DFT results

When ordered ZnS₀.₂Te₀.₈ (R3m) is calculated with HSE06, the a-axis lattice constant is 4.252 angstrom, the unit-cell edge length c is 52.00 angstrom, the density is 5.319 g cm⁻³ and the average nearest-neighbor distance is 2.563 angstrom.
When Ru₂Ti (Cmmm) is calculated with PBEsol, the a-axis lattice constant is 3.856 angstrom, the unit-cell edge length b is 11.79 angstrom, the unit-cell edge length c is 3.707 angstrom, the density is 9.850 g cm⁻³ and the average nearest-neighbor distance is 2.626 angstrom.
When ordered In₀.₂₅Ga₀.₂₅Al₀.₅P (R3m) is calculated with PBEsol, the a-axis lattice constant is 3.933 angstrom, the unit-cell edge length c is 38.59 angstrom, the density is 3.491 g cm⁻³ and the average nearest-neighbor distance is 2.379 angstrom.
We ran r2SCAN on HfSrP₂ (R-3m) and found that its a-axis lattice constant is 3.908 angstrom, its unit-cell edge length c is 20.62 angstrom, its density is 5.992 g cm⁻³ and its average nearest-neighbor distance is 2.759 angstrom.
We ran PBEsol on La₄Mg₃Ca₃ (P2/m) and found that its a-axis lattice constant is 5.766 angstrom, its unit-cell edge length b is 3.761 angstrom, its unit-cell edge length c is 14.90 angstrom and its β (conventional cell) is 96.73 degrees.
We ran r2SCAN on NaGeP (R3m) and found that its a-axis lattice constant is 3.636 angstrom, its unit-cell edge length c is 17.01 angstrom, its density is 3.238 g cm⁻³ and its average nearest-neighbor distance is 2.603 angstrom.
When L12 AgPd₃ is calculated with r2SCAN, the a-axis lattice constant is 3.952 angstrom, the density is 11.49 g cm⁻³ and the average nearest-neighbor distance is 2.794 angstrom.
We ran r²SCAN+D3(BJ) on SnZrTiS₆ (Cm) (+0.8% biaxial strain in the (001) plane) and found that its a-axis lattice constant is 13.29 angstrom, its unit-cell edge length b is 3.611 angstrom, its unit-cell edge length c is 8.616 angstrom, its density is 3.752 g cm⁻³, its average nearest-neighbor distance is 2.475 angstrom and its shortest Sn nearest-neighbour distance is 2.534 angstrom.
When rock-salt PbSe (Fm-3m) is calculated with HSE06, the a-axis lattice constant is 6.171 angstrom, the density is 8.087 g cm⁻³, the average nearest-neighbor distance is 3.086 angstrom, the shortest Se nearest-neighbour distance is 3.086 angstrom and the longest Se–neighbour distance in the first coordination sphere is 3.086 angstrom. As measured, it has a = 6.117 Å (cubic) and a density of 8.269 g/cm³ (clausthalite, X-ray).
When YRbS₂ (P6₃/mmc) is calculated with HSE06, the a-axis lattice constant is 4.060 angstrom, the unit-cell edge length c is 15.31 angstrom, the density is 3.624 g cm⁻³, the average nearest-neighbor distance is 2.906 angstrom, the shortest S nearest-neighbour distance is 2.766 angstrom and the longest S–neighbour distance in the first coordination sphere is 2.766 angstrom.
We ran r2SCAN on Pd₃Se₂ (R32) (at 2.5 GPa) and found that its a-axis lattice constant is 6.411 angstrom, its unit-cell edge length c is 7.777 angstrom, its density is 8.588 g cm⁻³, its average nearest-neighbor distance is 2.522 angstrom, its shortest Pd nearest-neighbour distance is 2.522 angstrom and its longest Pd–neighbour distance in the first coordination sphere is 2.773 angstrom.
We ran r²SCAN+D3(BJ) on Hg3Sb2I2 (P-1) and found that its a-axis lattice constant is 4.348 angstrom, its unit-cell edge length b is 6.874 angstrom, its unit-cell edge length c is 8.966 angstrom, its density is 7.311 g cm⁻³ and its average nearest-neighbor distance is 2.780 angstrom.
When InCu (P63/mmc) (at 20 GPa) is calculated with r2SCAN, the a-axis lattice constant is 3.954 angstrom, the unit-cell edge length c is 4.684 angstrom, the density is 9.340 g cm⁻³, the average nearest-neighbor distance is 2.454 angstrom, the shortest Cu nearest-neighbour distance is 2.342 angstrom and the longest Cu–neighbour distance in the first coordination sphere is 2.566 angstrom.
We ran HSE06 on CrLi₂OCl₅ (Cm) and found that its a-axis lattice constant is 6.661 angstrom, its unit-cell edge length b is 10.97 angstrom, its unit-cell edge length c is 6.278 angstrom, its density is 2.095 g cm⁻³, its average nearest-neighbor distance is 2.104 angstrom and its β (conventional cell) is 116.5 degrees.
We ran r2SCAN on CoAlGe (P4/nmm) and found that its a-axis lattice constant is 3.924 angstrom, its unit-cell edge length c is 5.479 angstrom, its density is 6.240 g cm⁻³, its average nearest-neighbor distance is 2.450 angstrom and its average distance from Ge to its 10 nearest neighbors is 2.634 angstrom.
We ran r2SCAN on Pd₂LaAs₂ (Fmmm) and found that its a-axis lattice constant is 6.120 angstrom, its unit-cell edge length b is 6.127 angstrom, its unit-cell edge length c is 10.44 angstrom, its density is 8.511 g cm⁻³, its average nearest-neighbor distance is 2.688 angstrom and its average distance from Pd to its 4 nearest neighbors is 2.553 angstrom.
When CaLaRu2Sn2 (P4mm) is calculated with r2SCAN, the a-axis lattice constant is 4.592 angstrom, the unit-cell edge length c is 6.978 angstrom, the density is 6.982 g cm⁻³, the average nearest-neighbor distance is 2.818 angstrom, the shortest Ru nearest-neighbour distance is 2.682 angstrom and the longest Ru–neighbour distance in the first coordination sphere is 2.686 angstrom.
When cristobalite-type PNO (I2₁2₁2₁) is calculated with r2SCAN, the a-axis lattice constant is 4.441 angstrom, the unit-cell edge length b is 4.770 angstrom, the unit-cell edge length c is 7.015 angstrom, the density is 2.726 g cm⁻³ and the average nearest-neighbor distance is 1.569 angstrom.
We ran r2SCAN on ZnCuBa₂ (R3m) and found that its a-axis lattice constant is 4.523 angstrom, its unit-cell edge length c is 25.74 angstrom, its density is 4.409 g cm⁻³, its average nearest-neighbor distance is 2.991 angstrom, its shortest Zn nearest-neighbour distance is 2.612 angstrom and its longest Zn–neighbour distance in the first coordination sphere is 2.612 angstrom.
When ordered Zr₀.₅Ti₀.₅C (Pmmn) is calculated with r2SCAN, the a-axis lattice constant is 3.200 angstrom, the unit-cell edge length b is 4.556 angstrom, the unit-cell edge length c is 6.395 angstrom, the density is 5.810 g cm⁻³ and the average nearest-neighbor distance is 2.220 angstrom.
When Cs2K3NaH4F2 (C2) (+1.5% biaxial strain in the (001) plane) is calculated with r2SCAN, the a-axis lattice constant is 6.633 angstrom, the unit-cell edge length b is 13.71 angstrom, the unit-cell edge length c is 6.451 angstrom, the density is 2.611 g cm⁻³, the average nearest-neighbor distance is 2.573 angstrom and the shortest Na nearest-neighbour distance is 2.305 angstrom.
We ran r2SCAN on coesite (SiO2) (C2/c) (-1.2% biaxial strain in the (100) plane) and found that its a-axis lattice constant is 7.169 angstrom, its unit-cell edge length b is 12.25 angstrom, its unit-cell edge length c is 7.049 angstrom, its density is 2.955 g cm⁻³, its average nearest-neighbor distance is 1.606 angstrom and its shortest Si nearest-neighbour distance is 1.591 angstrom. In experiments on SiO2 (coesite (monoclinic), C2/c), a = 7.136, b = 12.369, c = 7.174 Å (single crystal, single-crystal X-ray diffraction, on the paper's own axes). In experiments on unstrained SiO2 (α tridymite, C2/c), the density is 2270 kg/m³, or 2.27 g/cm³.
We ran r2SCAN on RuSn2 (I4/mcm) and found that its a-axis lattice constant is 6.379 angstrom, its unit-cell edge length c is 5.771 angstrom, its density is 9.572 g cm⁻³ and its average nearest-neighbor distance is 2.790 angstrom. In the lab, it shows a = 6.389, c = 5.693 Å (diffraction).
When AuAg₃La₂Si₄ (C222) is calculated with r2SCAN, the a-axis lattice constant is 6.123 angstrom, the unit-cell edge length b is 10.55 angstrom, the unit-cell edge length c is 6.097 angstrom, the density is 7.681 g cm⁻³, the average nearest-neighbor distance is 2.632 angstrom and the shortest Au nearest-neighbour distance is 2.595 angstrom.
We ran r2SCAN on IrCuIn4 (P4/mmm) and found that its a-axis lattice constant is 4.481 angstrom, its unit-cell edge length c is 6.316 angstrom, its density is 9.363 g cm⁻³ and its average nearest-neighbor distance is 2.740 angstrom.
When ordered In₀.₅Al₀.₅P (I-42d) (+1.5% biaxial strain in the (001) plane) is calculated with HSE06, the a-axis lattice constant is 5.771 angstrom, the unit-cell edge length c is 11.14 angstrom, the density is 3.646 g cm⁻³, the average nearest-neighbor distance is 2.429 angstrom, the shortest In nearest-neighbour distance is 2.563 angstrom and the longest In–neighbour distance in the first coordination sphere is 2.563 angstrom.
When TiSTe (P-3m1) (-1.5% biaxial strain in the (0001) plane) is calculated with r²SCAN+rVV10, the a-axis lattice constant is 3.507 angstrom, the unit-cell edge length c is 12.61 angstrom, the density is 5.131 g cm⁻³, the average nearest-neighbor distance is 2.588 angstrom, the shortest S nearest-neighbour distance is 2.448 angstrom and the longest S–neighbour distance in the first coordination sphere is 2.448 angstrom.
We ran r2SCAN on GaMg₂Si (Amm2) (-0.75% uniaxial strain along [100]) and found that its a-axis lattice constant is 3.886 angstrom, its unit-cell edge length b is 4.111 angstrom, its unit-cell edge length c is 9.556 angstrom, its density is 3.186 g cm⁻³, its average nearest-neighbor distance is 2.579 angstrom and its shortest Ga nearest-neighbour distance is 2.456 angstrom.
When SrAsH (P2₁/m) is calculated with HSE06, the a-axis lattice constant is 4.375 angstrom, the unit-cell edge length b is 4.787 angstrom, the unit-cell edge length c is 6.474 angstrom, the density is 4.042 g cm⁻³, the average nearest-neighbor distance is 1.942 angstrom and the β (conventional cell) is 97.58 degrees.
When SnHgAg₂S₂Se₂ (Fmm2) is calculated with r2SCAN, the a-axis lattice constant is 8.226 angstrom, the unit-cell edge length b is 8.458 angstrom, the unit-cell edge length c is 12.14 angstrom, the density is 5.954 g cm⁻³ and the average nearest-neighbor distance is 2.511 angstrom.
When ScZn₂LiSe₄ (I-42m) (at 0.5 GPa) is calculated with r2SCAN, the a-axis lattice constant is 5.729 angstrom, the unit-cell edge length c is 11.74 angstrom, the density is 4.298 g cm⁻³, the average nearest-neighbor distance is 2.483 angstrom, the shortest Li nearest-neighbour distance is 2.516 angstrom and the longest Li–neighbour distance in the first coordination sphere is 2.516 angstrom.
We ran PBEsol on AgNaS (Cmme) and found that its a-axis lattice constant is 6.536 angstrom, its unit-cell edge length b is 7.450 angstrom, its unit-cell edge length c is 5.796 angstrom, its density is 3.835 g cm⁻³ and its average nearest-neighbor distance is 2.480 angstrom.